| Compound | Space group | System | Functional | Volume [Å³/atom] | expt. |
|---|---|---|---|---|---|
| hexagonal Cu₃Sn | P6₃/mmc, #194 | -2% isotropic strain within the (0001) plane | DFT-PBEsol | 14 | unstrained Cu3Sn (Cmcm): volume = 14.27 Å³/atom (293 K, diffraction) |
| tetragonal Ba₂VO₄ | I4/mmm, #139 | - | DFT-HSE06 | 15 | - |
| Sc3PdN | I4/mcm | - | DFT-r2SCAN | 17 | - |
| rhombohedral Ti₃Te₂Se | R32, #155 | - | DFT-r2SCAN | 20 | - |
| KNO3 | R3m | - | DFT-PBEsol | 15 | volume = 15.04 Å³/atom (123 K, diffraction) |
| chalcopyrite ZnSiP2 | I-42d | - | MS-B86bl | 19 | - |
| monoclinic MoAs₂ | C2/m, #12 | +4.5% strain applied along the [001] axis | MACE-MPA-0 (machine-learned potential) | 18 | unstrained MoAs2 (C2): volume = 16.77 Å³/atom (diffraction) |
| tetragonal In₅GaSb₆ | P-4m2, #115 | - | DFT (LDA) | 33 | - |
| tetragonal Sn₈CSi | I-4, #82 | - | r2SCAN+SOC | 29 | - |
| tetragonal BeCu₂Br₄ | I-42m, #121 | - | M06-SX | 24 | - |
| A15 V₃Ge | Pm-3n, #223 | - | DFT (LDA) | 13 | volume = 13.48 Å³/atom (diffraction) |
| CsRbHfBr4I2 | Cm | - | DFT-r2SCAN | 39 | - |
| Cu2HgSiSTe2Se | Cm | - | PET-OMat-S (machine-learned potential) | 25 | - |
| tetragonal Sc₂InAl | P4/mmm, #123 | - | DFT-HSE06 | 21 | - |
| trigonal CaScCu₂Pb₂ | P-3m1, #164 | +1% isotropic strain within the (0001) plane | SevenNet-0 (machine-learned potential) | 23 | - |
| rhombohedral InS | R-3m, #166 | - | r2SCAN+D4 | 27 | InS (Pnnm): volume = 23.29 Å³/atom (diffraction) |